Simulation summary

[PBE] Ga₃NPAs [Cm], +1% (001) biaxial strain: density of states within about 0.4 eV of the Fermi level = 0.027 states/eV per atom
[r2SCAN+D3(BJ)] Ge₂Si₅C₅ [Cm], shear strain of +2.25% between the [010] and [100] directions: density of states within about 0.4 eV of the Fermi level = 0.120 states/eV per atom, energy relative to the unstrained cell = 0.140 meV/atom, shear stress = 0.117 GPa
[PBE] SrMg₄Zr [P-6m2]: density of states within about 0.4 eV of the Fermi level = 0.988 states/eV per atom
[PBE] Pb2MnZnO4 [P4/mmm] (remark: not the ground state; doubtful): density of states within about 0.4 eV of the Fermi level = 0.373 states/eV per atom
[PBE+D3(BJ)] In4B3P7 [R3m]: density of states within about 0.4 eV of the Fermi level = 0.060 states/eV per atom
[GFN1-xTB (tight binding)] TaMo₃S₈ [Imm2]: density of states within about 0.4 eV of the Fermi level = 0.296 states/eV per atom
[PBEsol] RuCo₂TiSi₈ [P4/mmm], using the RuCo₂NiSi₈ cell parameters: density of states within about 0.4 eV of the Fermi level = 0.470 states/eV per atom
[PBE] ReCrO₄ [Immm], +0.75% uniaxial strain parallel to [001]: density of states within about 0.4 eV of the Fermi level = 0.352 states/eV per atom, largest spin moment on one atom = 2.462 μB, energy relative to the unstrained cell = 0.525 meV/atom, uniaxial stress, positive in tension = 2.673 GPa [experimental value: unstrained ReCrO4 (C2/m): ordered moment 1.91 μB (for Cr, 2 K, neutron powder diffraction)]
[PBEsol] CoPtCu₂Al₈ [C222]: density of states within about 0.4 eV of the Fermi level = 0.438 states/eV per atom
[WC] ScAuGe [P4/nmm]: density of states within about 0.4 eV of the Fermi level = 0.509 states/eV per atom
[PBE] Rh₅B₄ [P6₃/mmc] (remark: doubtful): density of states within about 0.4 eV of the Fermi level = 0.331 states/eV per atom
[optB88-vdW] TaW2MoS8 [Pmm2], on the lattice of TaW2MoSe8: density of states within about 0.4 eV of the Fermi level = 0.274 states/eV per atom
[LDA] Ni₃GeSi₂ [Pm]: density of states within about 0.4 eV of the Fermi level = 0.314 states/eV per atom
[PBE] Mo₂CrN₃ [R32]: density of states within about 0.4 eV of the Fermi level = 0.627 states/eV per atom
[r2SCAN] Ta₂WMoS₈ [Cm], shear strain of +4.5% between the [010] and [100] directions: density of states within about 0.4 eV of the Fermi level = 0.386 states/eV per atom
[r2SCAN] WMoN2 [P3m1], -1% biaxial strain in the (0001) plane: density of states within about 0.4 eV of the Fermi level = 0.381 states/eV per atom
[SCAN] Ti4CoNi3Si4 [Pm], +1% biaxial strain in the (001) plane: density of states within about 0.4 eV of the Fermi level = 0.583 states/eV per atom
[PBE+rVV10L] arsenolamprite (arsenic), at 2 GPa: density of states within about 0.4 eV of the Fermi level = 0.149 states/eV per atom
[PBE] ZnFe₂Se₄ [Fd-3m]: density of states within about 0.4 eV of the Fermi level = 0.883 states/eV per atom, spin polarisation near the Fermi level = -71.98 %, largest spin moment on one atom = 0.989 μB
[PBE] Hg5MnSe2Te4 [Cm]: density of states within about 0.4 eV of the Fermi level = 0.061 states/eV per atom, spin polarisation near the Fermi level = 23.10 %, largest spin moment on one atom = 4.176 μB
[PBEsol] Ru₄Rh₂CoCuAl₈ [Cmmm]: density of states within about 0.4 eV of the Fermi level = 0.385 states/eV per atom
[PBEsol] hP12-tungsten diboride, -1.6% (10-10) biaxial strain: density of states within about 0.4 eV of the Fermi level = 0.258 states/eV per atom
[PBEsol] ordered Sr₅Ge₁.₅Si₁.₅ [F222], +1.5% (100) biaxial strain (remark: doubtful): density of states within about 0.4 eV of the Fermi level = 0.474 states/eV per atom
[LDA] AlP₅N₆ [P-6m2]: density of states within about 0.4 eV of the Fermi level = 0.288 states/eV per atom